compound	symmetry	system	functional	remark	result	expt.
ordered Mg₀.₅Zn₀.₅SnO₃	#146	neutral zinc-on-tin antisite defect (site 2 of 2), 40-atom cell, from the pure elements	SevenNet-0+D3(BJ) (machine-learned potential)	-	formation energy 3.9 eV	-
ordered Sn₀.₁Si₀.₄Ge₀.₅	#8	neutral silicon-on-germanium antisite defect (site 3 of 5), 30-atom cell	BLYP	doubtful: the k-points may have missed a band edge, or a crossing of bands	calculated widest gap near the Fermi level 0.574 eV; calculated gap between filled and empty levels 0.574 eV	-
Mg₃Sc	#221	-	PET-MAD-S 1.6 (machine-learned potential)	-	formation energy 0.0 eV per atom	-
GeNiSi(110) slab	#216	9.9 Å film	PBEsol	-	density of states within about 0.2 eV of the Fermi level 0.355 states/eV per atom	-
NbBiCl	#156	freestanding sheet, 2 layers	LDA	-	cleavage energy 0.1 J/m²	-
monoclinic KO₃Cl(010) slab	-	11.2 Å film	r2SCAN	-	electron affinity 1.3 eV	-
Ba₂Sr₂BiSb	#44	-	PBEsol	-	formation energy -0.8 eV per atom	-
ordered MgGe₀.₅Si₀.₅O₃	#146	neutral silicon-on-germanium antisite defect, 40-atom cell, from the pure elements	PBE	-	formation energy -2.9 eV	-
Nb₂CN(101̄0) slab	#164	7.8 Å film	PBE	-	density of states within about 0.2 eV of the Fermi level 0.485 states/eV per atom	-
rock-salt lanthanum antimonide(001) slab	-	16.4 Å film	PBE	-	surface energy 0.5 J/m²	-
MgVF₅	#15	-	r2SCAN	-	volume 12 Å³ per atom	-
ordered Sn₀.₂Si₀.₃Ge₀.₅	#8	-	r2SCAN	-	density of states within about 0.4 eV of the Fermi level 0.057 states/eV per atom	-
ordered InP₀.₅As₀.₅	#6	neutral phosphorus-on-indium antisite defect (site 6 of 6), 24-atom cell	PBEsol	-	mean outward shift of the defect site's first shell of neighbours -0.137 Å; largest shift of a host atom 0.222 Å	-
MoSiC₂	#186	phosphorus-on-carbon substitution (3-fold site), 25% P	PBEsol	-	lattice constant a 3.148 Å; lattice constant c 11.92 Å; mean distance from the doped site to its 3 nearest neighbours 2.210 Å; change in volume per atom 11.28 %	-
Ge₆SiC	#156	bismuth-on-germanium substitution (site 5 of 6), 1 in 24	GFN1-xTB (tight binding)	-	density of states within about 0.4 eV of the Fermi level 0.177 states/eV per atom	-
L11 PtCu	#166	-	PET-MAD-S 1.6 (machine-learned potential)	-	volume 14 Å³ per atom	-
ZnSb2	Pa-3	(001) surface, 6.6 Å film	optB88-vdW	-	calculated band gap 0.0 eV	-
ZrPtS₂Se₂	#6	freestanding sheet, 1 layer	PBE+D3(BJ)	doubtful	ionization potential 5.5 eV	-
titanium dioxide(010) slab	#62	3.8 Å film	PBEsol	doubtful: it includes the strain energy of another functional's geometry	surface energy 0.4 J/m²	TiO2 (rutile, P42/mnm): mean surface energy 2.2 J/m² (surface enthalpy)
Y₃ScIn₄Al₄N₁₂	#156	oxygen-on-nitrogen substitution (site 4 of 6), 1 in 12	LAK	-	calculated widest gap near the Fermi level 2.184 eV; calculated gap between filled and empty levels 0.000 eV	-
ordered Hg₀.₅Zn₀.₅Te(112̄0) slab	#160	8.9 Å film	PBEsol	-	ionization potential 5.1 eV	-
orthorhombic platinum monogermanide(100) slab	-	8.6 Å film	PBEsol	-	surface energy 1.6 J/m²	-
scandium oxide(112̄0) slab	#148	8.1 Å film	PBE	-	ionization potential 6.2 eV	-
WPBr	-	freestanding sheet	r2SCAN	doubtful	ionization potential 3.3 eV	-
TaSiAs(100) slab	#129	5.3 Å film	LDA	-	work function 4.9 eV	-
MoPt2-type VPt2	Immm	(100) surface, 9.6 Å film	PBE	-	density of states within about 0.2 eV of the Fermi level 0.959 states/eV per atom	-
GeSi₂N₄(010) slab	#11	5.9 Å film	HSE06@PBE	-	calculated smallest direct gap 2.956 eV	-
ordered Mg₀.₂₅Zn₀.₇₅O(010) slab	#8	4.9 Å film	RPBE+D3+U	doubtful: it includes the strain energy of another functional's geometry	surface energy 1.4 J/m²	-
m-hafnium oxide(010) slab	-	10.3 Å film	PBEsol	-	mean distance to the nearest neighbour 2.025 Å; distance between the film's outermost nuclei 9.339 Å; shortest distance between two atoms 1.911 Å	-
Hf₃S₅Se	#156	chlorine-on-sulfur substitution (site 1 of 5), 1 in 20	PBE	doubtful	calculated widest gap near the Fermi level 0.786 eV	undoped Hf3S5Se (alloy, P-3m1): band gap 1.73 eV (300 K, optical absorption edge)
tin carbide	#186	-	revPBE	-	calculated widest gap near the Fermi level 0.824 eV; calculated gap between filled and empty levels 0.824 eV	-
CoZn(101̄0) slab	#191	11.3 Å film	revPBE	doubtful: it includes the strain energy of another functional's geometry	surface energy 1.5 J/m²	-